First-principles data

[WC] Mg2PtPb in P6_3/mmc, no. 194, under 2 GPa: theoretical band gap = 0.00 eV
[PBE+D3(BJ)] ordered W0.5Mo0.5O2 in P-6m2, no. 187, -1% equibiaxial strain in (0001): lattice constant a = 2.795 Å, lattice constant c = 10.03 Å, density = 8.411 g/cm³, mean distance to the nearest neighbour = 2.035 Å, shortest distance from Mo to its first shell of neighbours = 2.029 Å, longest distance from Mo to its first shell of neighbours = 2.029 Å
[PET-OMat-S (machine-learned potential)] Au2AgSb in P-6m2, no. 187: formation energy = 0.02 eV/atom
[PBEsol+D3(BJ)] Mg2ZnO3 in P-3m1, no. 164, uniaxial [0001] strain of -1.5%: volume = 9.2 Å³/atom
[rev-vdW-DF2] ordered VW0.5Mo0.5Se4 in P-6m2, no. 187: density of states within about 0.4 eV of the Fermi level = 0.313 states/eV per atom, spin polarisation near the Fermi level = -17.41 %, largest spin moment on one atom = 0.827 μB
[r2SCAN+rVV10] SnC (tin carbide) in P3m1, no. 156 (remark: doubtful: it includes the strain energy of another functional's geometry): formation energy = 1.22 eV/atom
[DFT-LDA] TaNbS5 in Cm, no. 8: electron effective mass = 0.58 m_e
[DFT (PBE)] ordered Ba0.5Sr0.5Hf0.5Zr0.5O3 in Pmmm, no. 47: theoretical band gap = 3.40 eV
[PBE+D3(BJ)] ordered W0.5Mo0.5Te2 in P2_1/m, no. 11: lattice constant a = 6.302 Å, lattice constant b = 3.481 Å, lattice constant c = 13.40 Å, density = 8.948 g/cm³, mean distance to the nearest neighbour = 2.738 Å, β of the conventional cell = 93.96 °
[DFT (PBEsol)] KH2PO3S in Cm, no. 8 (remark: doubtful): hole mass (harmonic mean over directions) = 7.112 m_e
[PBE+D4] In2SbBr in P-6m2, no. 187, under 4 GPa: density of states within about 0.2 eV of the Fermi level = 0.371 states/eV per atom
[DFT (PBE)] Pb2Ge3C5 in C2, no. 5: mean distance from the Ge site to its 4 nearest neighbours = 2.015 Å
[DFT (PBEsol)] Fe3NiO4 in Pmmm, no. 47, +2% biaxial strain in (001), no Poisson relaxation (remark: doubtful): magnetic moment = 1.56 μB/atom
[DFT (PBEsol)] SnO2 (stannic oxide) in P3_121, no. 152: static dielectric constant = 8.4 [experiment: SnO2 (cassiterite, P42/mnm): static permittivity 14 (natural mineral, dielectric-liquid separation method)]
[PET-MAD-S 1.6+D3(BJ) (machine-learned potential)] Ba2SrSn3O9 in P4/mmm, +3% biaxial strain in the (001) plane: volume = 14.4 Å³/atom
[RPBE] monoclinic GaAlO3, +2.4% equibiaxial strain in (010): volume = 11.1 Å³/atom
[SCAN] RhSi in P21/c, -2.25% biaxial strain in the (001) plane: density of states within about 0.2 eV of the Fermi level = 0.095 states/eV per atom
[DFT (PBEsol)] ordered Hf0.5Ti0.5Si2 in Amm2, no. 38, uniaxial [001] strain of +2%: longest distance from Ti to its first shell of neighbours = 2.792 Å, mean transverse strain = -0.403 %
[rev-vdW-DF2] HfSSe in P2/m, -3% biaxial strain in the (100) plane: lowest optical phonon at the zone centre (negative if imaginary) = 39.40 cm⁻¹
[SevenNet-0 (machine-learned potential)] YSc6InN8 in C2/m: volume = 12.1 Å³/atom
[DFT (PBE)] ordered Ga0.5Al0.5N in P3m1, no. 156: hole mass (harmonic mean over directions) = 0.721 m_e
[DFT (PBEsol)] NiSi (nickel monosilicide) in Pmmn, no. 59, uniaxial [001] strain of -3%: volume = 11.2 Å³/atom [experiment: unstrained NiSi (Pnma): volume 12.15 Å³/atom (diffraction)]
[PET-OMAD-S (machine-learned potential)] ordered HfS0.5Se1.5 in P3m1, no. 156 (remark: doubtful: it includes the strain energy of another functional's geometry): formation energy = -1.39 eV/atom
[r2SCAN meta-GGA] MgCdPbGeO6 in R3, no. 146: formation energy = -1.70 eV/atom
[PET-OMat-S (machine-learned potential)] SrCaHfRuO6 in F-43m, no. 216: volume = 13.0 Å³/atom
[HSE06@PBE] spinel MgRh2O4 in Fd-3m: theoretical smallest direct gap = 2.903 eV
[r2SCAN meta-GGA] SrPbHf2O6 in P4/mmm, no. 123 (remark: doubtful: it includes the strain energy of another functional's geometry): formation energy = -3.28 eV/atom
[DFT (PBEsol)] PbHgSTe in P4/mmm, no. 123: lowest optical phonon at the zone centre (negative if imaginary) = -55.55 cm⁻¹
[rVV10] Heusler LiAg2In in Fm-3m, no. 225: volume = 18.6 Å³/atom [experiment: volume 17.72 Å³/atom (diffraction)]
[DFT (PBE)] Li3NO4 in Pnma, no. 62 (remark: doubtful): electron effective mass = 1.83 m_e
[DFT (PBE)] YBiH2O4 in Pm, no. 6: volume = 12.2 Å³/atom
[revPBE] MoMnP2 in P-3m1, no. 164, at the lattice parameters of CrMnP2: magnetic moment = 0.32 μB/atom